Simulation summary

PET-OMat-S (machine-learned potential) predicts that C1 Mn2 Sb1 (P6₃/mmc, No. 194) has a volume of 13.1 Å³/atom.

HSE06 gives Ta3Mn2Ag (P4/mmm) an energy of formation of 0.47 eV/atom.

HSE06+D3 gives S1 Se1 (P1, No. 1) (+3% biaxial strain in the (001) plane, other dimensions held) a mean electron mass of 0.85 m_e.

HSE06 predicts that CsScMnCl6 (P312) (on the lattice of CsScMnBr6) has a calculated band gap of 4.72 eV.

r²SCAN predicts that Ga2 O6 Sr3 (R3̄c, No. 167) has an elastic constant C33 of 99.35 GPa, an elastic constant C44 of 20.20 GPa, a Poisson's ratio (Hill average) of 0.331, a longitudinal speed of sound in a polycrystal of 4.849 km/s, a transverse speed of sound in a polycrystal of 2.438 km/s and an elastic Debye temperature of 325.9 K.

r²SCAN+D3(BJ) gives C20H12F2N4O4 (C2/c) (+1.5% biaxial strain in the (100) plane) (remark: doubtful) a hole mass (harmonic mean over directions) of 8.410 m_e.

MACE-MPA-0 (machine-learned potential) gives Ir8 Si1 (I4/mmm, No. 139) a volume of 14.2 Å³/atom.

TASK gives Al4 As4 S1 Zn1 (R3m, No. 160) (-3.6% biaxial strain in the (0001) plane) a hole mass (harmonic mean over directions) of 0.391 m_e.

PBEsol gives Ba1 Gd1 S2 (R3̄m, No. 166) (-1.2% biaxial strain in the (0001) plane) a density of states within about 0.2 eV of the Fermi level of 0.728 states/eV per atom, a mean Fermi velocity of 3.088 10⁵ m/s, a spin polarisation near the Fermi level of -55.87 %, a largest spin moment on one atom of 6.719 μB, an energy relative to the unstrained cell of 2.277 meV/atom and a mean in-plane stress, positive in tension of -1.167 GPa.

r²SCAN predicts that Al5 Co1 Ni4 (P3m1, No. 156) (-3.6% biaxial strain in the (0001) plane) has a net moment of 0.19 μB/atom.

HSE06+D3(BJ) predicts that C₂H₆Br₅SeTa (Cmc2₁, No. 36) (-0.8% biaxial strain in the (100) plane) has a volume of 19.0 Å³/atom.

PBEsol gives Cd4Te2SSe (Cm) a mean electron mass of 0.06 m_e.

LDA gives V2S3Se (P3m1) (remark: doubtful: it includes the strain energy of another functional's geometry) an energy of formation of -0.97 eV/atom.

GAM gives Pt4 Si1 (P4/nmm, No. 129) (remark: doubtful: it includes the strain energy of another functional's geometry) an energy of formation of -0.50 eV/atom.

PBEsol predicts that Co1 Ru6 (R3̄m, No. 166) has a net moment of 0.17 μB/atom.

r²SCAN gives Al2 Cd2 F2 Ge1 O8 Si1 (C2, No. 5) a volume of 10.9 Å³/atom.

PBEsol predicts that La1 Mn2 N1 Si1 (Cmcm, No. 63) has a largest spin moment on one atom of 1.902 μB.

LAK predicts that Ga2Bi2S5 (P-3m1) has a density of states within about 0.2 eV of the Fermi level of 0.134 states/eV per atom.

r²SCAN predicts that Bi1 I6 In1 Na2 (R3, No. 146) (-1% biaxial strain in the (0001) plane) has a hole mass (harmonic mean over directions) of 0.427 m_e.

TM predicts that Se1 Sn1 (F4̄3m, No. 216) has a volume of 37.1 Å³/atom. As measured, Se1 Sn1 (Fm-3m) has a volume of 27.27 Å³/atom (diffraction).

r²SCAN+D3(BJ) predicts that Al1 As3 Ga3 P1 (P3m1, No. 156) (+2% biaxial strain in the (10-10) plane, other dimensions held) has a hole mass (harmonic mean over directions) of 0.186 m_e.

r²SCAN predicts that Ge1 N1 O2 Y1 (I2₁2₁2₁, No. 24) (on the lattice of YTiNO2) has a calculated smallest direct gap of 1.274 eV.

SevenNet-l3i5 (machine-learned potential) gives Ag1 Au2 In1 (I4/mmm, No. 139) an elastic constant C11 of 110.0 GPa, an elastic constant C12 of 92.87 GPa, an elastic constant C13 of 97.45 GPa, an elastic constant C33 of 121.8 GPa and an elastic constant C44 of 0.90 GPa.

HSE06 gives Al4As3Sb (R3m) (-1% uniaxial strain along [0001]) a lattice constant a of 4.107 Å, a lattice constant c of 39.85 Å, a density of 3.889 g/cm³, a mean distance to the nearest neighbour of 2.470 Å, a shortest distance from As to its first shell of neighbours of 2.445 Å and a longest distance from As to its first shell of neighbours of 2.491 Å.

r²SCAN gives Mg1 Pb3 Sn1 Te5 (R3m, No. 160) (-3% uniaxial strain along [11-20], other dimensions held) a hole mass (harmonic mean over directions) of 0.128 m_e, an energy relative to the unstrained cell of 7.175 meV/atom and a uniaxial stress, positive in tension of -2.404 GPa.

PBEsol gives La3NbSb5 (P63/mcm) (remark: doubtful) a density of states within about 0.4 eV of the Fermi level of 0.613 states/eV per atom.

PBEsol predicts that H2 Na1 O4 P1 (Fdd2, No. 43) has a volume of 9.9 Å³/atom. In the lab, H2 Na1 O4 P1 (P21/c) shows a volume of 10.36 Å³/atom (30 K, diffraction).

PBEsol predicts that O8 Sn1 Sr1 V2 (P3̄m1, No. 164) (remark: doubtful: the cell's symmetry or starting geometry may have kept it from a lower structure) has a hole mass (harmonic mean over directions) of 1.949 m_e.

PBEsol predicts that F3 H1 Li4 (Pm3̄m, No. 221) has a hole mass (harmonic mean over directions) of 1.943 m_e, a shear modulus (Hill average) of 48.77 GPa, a Young's modulus (Hill average) of 115.9 GPa, an elastic constant C11 of 112.6 GPa and an elastic constant C12 of 36.73 GPa.

HSE12 predicts that As1 B1 Mn1 O1 (Pmc2₁, No. 26) (at 12 GPa) has a largest spin moment on one atom of 4.093 μB.

r²SCAN predicts that Pd3 Sc4 (R3̄m, No. 166) has an energy of formation of -0.77 eV/atom.

rev-vdW-DF2 predicts that BClBrI (P21/m) (-0.5% biaxial strain in the (010) plane) has a volume of 31.6 Å³/atom.